First-principles data

Al2Au6Ni3Ir in P3m1
functional: DFT (r2SCAN)
V/N: 15.9 Å^3/atom

TiSe2 in R-3m, pressure: 8 GPa
functional: rev-vdW-DF2
V/N: 20.2 Å^3/atom
experiment: TiSe2 (P-3m1) at ambient pressure: volume 21.80 Å³/atom (diffraction)

Te2Se in R3m, pressure: 1.5 GPa
functional: M06-SX
computed electronic band gap: 0.89 eV

AlIrLu in P-62m, (0001) in-plane biaxial strain of -3.6%
functional: DFT (r2SCAN)
remark: doubtful
strain-induced change in total energy: 10.55 meV atom⁻¹

GaFeO3 in P63/mmc
functional: DFT (r2SCAN)
formation energy per atom: -1.79 eV/atom

Fe2Mn in Fmmm, (001) in-plane biaxial strain of +0.8%
functional: DFT (r2SCAN)
D(E) averaged from about 0.2 eV below to about 0.2 eV above EF: 0.790 states/eV per atom
Fermi-surface average of vF: 3.575 10⁵ m/s
electron spin polarization in an energy window around EF: 48.78 %
largest single-site spin moment (m_max): 2.424 Bohr magnetons

RhNiCu2Al4 in Imma
functional: DFT-PBEsol
bulk modulus B0: 160 GPa

CrH3 in Pm-3m
functional: optB86b-vdW+U
D(E) averaged from about 0.2 eV below to about 0.2 eV above EF: 0.108 states/eV per atom
electron spin polarization in an energy window around EF: 12.68 %
largest single-site spin moment (m_max): 3.232 Bohr magnetons

InCd2Ag3Ba3Ge6 in F222, shear strain of +3.38% between the [010] and [100] directions
functional: DFT-PBEsol
computed electronic band gap: 0.00 eV

cubic AlN in F-43m
functional: vdW-DF-cx
computed direct gap Eg,dir: 4.196 eV
experiment: AlN (F-43m): smallest direct gap 5.93 eV (film, spectroscopic ellipsometry)

Be4Cd2Se3Te3 in P3m1, (0001) in-plane biaxial strain of +2.4%
functional: hybrid DFT (HSE06)
V/N: 24.3 Å^3/atom

Al2Cd2S2Se3 in P-3m1
functional: HSE06+D3(BJ)
computed direct gap Eg,dir: 1.642 eV
reciprocal of the direction-averaged inverse hole effective mass: 0.464 m_0